DFT results

r2SCAN+D3(BJ) gives HfZr2S4Se2 [P-3m1, trigonal] a hole effective mass (harmonic mean over directions) of 0.345 m0.
As measured, BaSnO3 (Pm-3m) has a volume of 13.87 Å³/atom (diffraction). GGA-PBEsol predicts that BaSnO3 (barium tin oxide) [R-3c, rhombohedral] has a cell volume per atom of 14.0 Å³ per atom.
DFT-LDA gives Mo2Si [I4/mcm, tetragonal] (+5.4% shear strain between [100] and [001]) (remark: without LO-TO splitting) a highest phonon wavenumber at q = 0 (without LO–TO splitting) of 491 cm⁻¹.
HSE predicts that In2Al3N2Sb3 [R3m] has a D(E) averaged from about 0.2 eV below to about 0.2 eV above EF of 0.171 states/eV per atom.
HSE predicts that VRu2Zn [P4/mmm, tetragonal] (at 16 GPa) has a lowest zone-center optical phonon frequency (negative if imaginary) of 132.4 cm⁻¹.
PET-OMAD-S (machine-learned potential) gives NaBaAgSnTe4 [I-4, tetragonal] (remark: doubtful: the cell is unstable against strain in DFT) a Hill-averaged shear modulus GH of 6.63 GPa, an isotropic Young's modulus in the Voigt–Reuss–Hill (VRH) scheme of 18.30 GPa, a C11 of 47.19 GPa, a C12 of 26.81 GPa, a C13 of 15.86 GPa and a C33 of 28.87 GPa.
HSE gives Ti6ZnSi [Pm-3, cubic] a D(E) averaged from about 0.2 eV below to about 0.2 eV above EF of 0.739 states/eV per atom, a Hill-averaged shear modulus GH of 73.01 GPa, an isotropic Young's modulus in the Voigt–Reuss–Hill (VRH) scheme of 184.5 GPa, a C11 of 224.3 GPa, a C12 of 83.22 GPa and a C44 of 74.70 GPa.
DFT-LDA predicts that Hg3ZnSeS2Te [Cm, monoclinic] has an elastic-constant Debye temperature TD of 171.2 K.
When CO (solid) is measured, the density is 0.929 g/cm³. HSE06+D3 gives CO (carbon monoxide) [Pnma, orthorhombic] a ρ of 1.065 g/cm³ and a mean nearest-neighbour distance of 1.132 angstrom.
MS1 predicts that Mo2PdSi3 [Amm2] has an E_f of -0.03 eV per atom.
B1WC predicts that Cs2MoO2S2 [C2/c, monoclinic] (-3.6% biaxial strain in the (001) plane, other dimensions held) has a theoretical VBM–CBM gap of 3.26 eV.
TASK predicts that SrCaSn2O6 [Imm2, orthorhombic] has a me* of 0.38 m0.